{"compound": "θ-Al2Cu", "space_group": "I4/mcm", "system": "(101) surface plane, 7.6 Å thin film", "method": "PBE+D4", "density of states N(E) averaged over approximately E_F ± 0.2 eV [states/eV per atom]": 0.369}
{"compound": "3C-gallium(III) phosphide", "system": "(110) surface plane, 15.4 Å thin film", "method": "PBEsol", "valence band maximum below the vacuum level [eV]": 5.29, "experiment": "ionisation energy 6.01 eV ((110) face)"}
{"compound": "bismuth(III) telluride (Bi2Te3)", "space_group": "R-3m", "system": "ultrathin sheet, 2-layer slab", "method": "HSE06@PBE", "computed E_g^dir [eV]": 0.865, "experiment": "bulk Bi2Te3 (R-3m): smallest direct gap 0.18 eV"}
{"compound": "Hf2Zr2N3", "space_group": "R3m", "system": "(11-20) surface, 6.4 Å film", "method": "PET-MAD-S 1.6 (machine-learned potential)", "specific surface energy [J m⁻²]": 2.45}
{"compound": "defect chalcopyrite CdAl2Te4", "system": "neutral antisite Te on the Al sublattice (Te_Al) (site 1 of 2), periodic cell with 35 atoms", "method": "PBE", "remark": "doubtful", "total spin moment m_s of the cell [Bohr magnetons]": 0.996}
{"compound": "LiAl3", "space_group": "I4/mmm", "system": "(100) surface plane, 8.1 Å thin film", "method": "PBE", "mean distance to the closest neighbouring atom [Å]": 2.779, "vertical distance between the film's topmost and bottommost nuclei [Å]": 6.549, "shortest interatomic distance [Å]": 2.721}
{"compound": "CaH4CdO4", "system": "neutral H vacancy (V_H) (site 2 of 2) in a sheet, vs. pure elements, 20 atoms/cell", "method": "PBE", "defect formation energy [eV]": 2.93}
{"compound": "CrAu4", "space_group": "I4/m", "system": "(110) surface, 4.6 Å film", "method": "r2SCAN", "work function φ [eV]": 5.13}
{"compound": "BiSb3Te6", "system": "sheet", "method": "PBE", "valence band maximum below the vacuum level [eV]": 4.93}
{"compound": "GaAl5P3As3", "space_group": "P3m1", "method": "PBEsol", "computed largest energy gap near the Fermi level [eV]": 1.086, "computed occupied-unoccupied gap [eV]": 1.086}
{"compound": "Hf3CN2", "space_group": "P-3m1", "system": "(10-10) surface plane, 5.6 Å thin film", "method": "PBEsol", "density of states N(E) averaged over approximately E_F ± 0.2 eV [states/eV per atom]": 0.461}
{"compound": "rock-salt magnesia", "system": "(110) surface plane, 9.0 Å thin film", "method": "PBE", "computed E_g^dir [eV]": 2.008, "experiment": "bulk MgO (Fm-3m): band gap 7.8 eV (direct)"}